Calculated properties

HfSn2PtS8 (P3m1), +3.6% biaxial strain in the (0001) plane; vdW-DF-C09; computed direct band gap 1.289 eV
NaTl2SbO4 (I-4); B1WC; computed direct band gap 3.123 eV
GaRu2Sc3 (P4/mmm); DFT-HSE06; elastic modulus C33 180.2 GPa; elastic modulus C44 67.64 GPa; ν (Hill average) 0.272; longitudinal sound velocity v_l (polycrystalline) 5.697 km/s; v_t (polycrystal) 3.187 km/s; Debye temperature derived from elastic moduli 409.7 K
SnNi2PtSc4 (R-3m); vdW-DF2; cell volume per atom 19.1 Å^3/atom
C5H5Br2N (Pca21); rVV10 (remark: without LO-TO splitting); highest phonon wavenumber at q = 0 (without LO–TO splitting) 3139 cm^-1
ordered Ba0.5Ca0.5Rh2In (P2/m); PET-OMat-S (machine-learned potential); cell volume per atom 25.1 Å^3/atom
AlInS3 (R3c), -1% biaxial strain in the (0001) plane; HSE06@PBE; computed direct band gap 2.843 eV
Nb3TiSSe7 (P3m1); PET-OMat-S (machine-learned potential) (remark: doubtful: it includes the strain energy of another functional's geometry); ΔE_f -0.90 eV per atom
Pb2GeS4 (P21/m); B3LYP; computed bandgap energy 2.72 eV; vs expt.: Pb2GeS4 (α, monoclinic, P21/c): band gap = 2.29 eV
NaInHfF6 (P312), +3% biaxial strain in the (10-10) plane; GLLB-SC (remark: doubtful); harmonic average of the effective mass of holes over crystal directions 2.741 m_e
beta-GaS (P63/mmc); DFT (LDA); computed bandgap energy 1.65 eV; vs expt.: band gap = 2.59 eV (beta polytype, hexagonal, 77 K)
HfWN2 (P-6), +0.8% biaxial strain in the (10-10) plane; sX-LDA; computed bandgap energy 0.00 eV
IrLi2AgH6 (P-3m1); DFT (LDA); lowest Γ-point phonon frequency excluding acoustic modes (imaginary reported as negative) -137.0 cm^-1
Ni3Pt2Co2 (R-3m), -1.2% uniaxial strain along [1-100]; DFT-PBEsol; cell parameter a 2.581 Å; c lattice constant 43.36 Å; density ρ 13.51 g cm⁻³; nearest-neighbor distance averaged over all atoms 2.480 Å; shortest bond length from Pt to its first coordination sphere 2.581 Å; longest Pt–neighbour distance in the first coordination sphere 2.641 Å
AlMo7 (Fm-3m); EAM (force field); VRH shear modulus G 43.09 GPa; polycrystalline Young's modulus (Hill) 116.0 GPa; elastic modulus C11 156.2 GPa; elastic modulus C12 109.6 GPa; elastic modulus C44 64.98 GPa; ν (Hill average) 0.345
SnNi3S4 (P-43m); PET-OMat-S (machine-learned potential); incompressibility 41 GPa
double perovskite YBa2SbO6; DFT-HSE06; cell parameter a 8.414 Å; density ρ 6.481 g cm⁻³; nearest-neighbor distance averaged over all atoms 2.209 Å; vs expt.: a = 8.403 Å
Ru3Ge (Fm-3m); r2SCAN+rVV10; net spin moment 0.78 μB per atom
ULa6O12 (R-3), +1.5% biaxial strain in the (0001) plane; DFT-r2SCAN; cell parameter a 10.63 Å; c lattice constant 9.880 Å; density ρ 6.504 g cm⁻³; nearest-neighbor distance averaged over all atoms 2.279 Å; shortest bond length from La to its first coordination sphere 2.381 Å; longest La–neighbour distance in the first coordination sphere 2.847 Å; vs expt.: unstrained ULa6O12 (R-3): a = 10.468, c = 9.982 Å (diffraction)
S (P21/c), +1% biaxial strain in the (010) plane; rev-vdW-DF2; strain energy per atom 0.037 meV per atom; average in-plane stress (σ_xx + σ_yy)/2 (tensile > 0) 0.178 GPa
NiTiC2 (P4/nmm); DFT-HSE06; cell volume per atom 9.2 Å^3/atom
CrNa3O4 (I-42m); TASK; mean density of states in a window of roughly ±0.2 eV centred on E_F 0.516 states/eV per atom; spin polarization near the Fermi level 100 %; highest spin moment of any atom 1.069 μB
RuSr2BaSb2O6 (P3m1), +3% biaxial strain in the (0001) plane, other dimensions held; DFT-r2SCAN; mean density of states in a window of roughly ±0.4 eV centred on E_F 0.317 states/eV per atom; strain energy per atom 18.25 meV per atom; average in-plane stress (σ_xx + σ_yy)/2 (tensile > 0) 5.857 GPa
TiCr2CdO6 (R3); DFT-r2SCAN (remark: doubtful); average electron effective mass 3.81 m_e
SnNbHf2S8 (P2/m), -1% uniaxial strain along [001]; r2SCAN+D3(BJ); mean density of states in a window of roughly ±0.4 eV centred on E_F 0.266 states/eV per atom; strain energy per atom 0.908 meV per atom; uniaxial stress σ (positive in tension) -1.315 GPa
MgPbZn2Se4 (I-42m); AM05; cell volume per atom 27.1 Å^3/atom
NbAs6O12 (R-3); SevenNet-l3i5 (machine-learned potential); VRH shear modulus G 4.91 GPa; polycrystalline Young's modulus (Hill) 10.15 GPa; elastic modulus C11 13.56 GPa; elastic modulus C12 2.68 GPa; elastic modulus C13 -0.61 GPa; elastic modulus C33 6.24 GPa
SnGa3Ag2 (C2/m); DFT-PBEsol; mean density of states in a window of roughly ±0.2 eV centred on E_F 0.375 states/eV per atom
MgZn2Si2O7 (P-421m); rigid-ion Morse (force field); cell volume per atom 13.3 Å^3/atom
InPt2Y2 (P4/mbm), +1.5% biaxial strain in the (001) plane; DFT-r2SCAN (remark: doubtful); mean density of states in a window of roughly ±0.2 eV centred on E_F 0.461 states/eV per atom; strain energy per atom 4.764 meV per atom
ordered In0.5Al0.5N (Pca21), on the lattice of GaAlN2; DFT-r2SCAN; average electron effective mass 0.27 m_e
Nb3Au (Pm-3n), +0.75% uniaxial strain along [001]; rMS-RPBEl; mean density of states in a window of roughly ±0.2 eV centred on E_F 1.467 states/eV per atom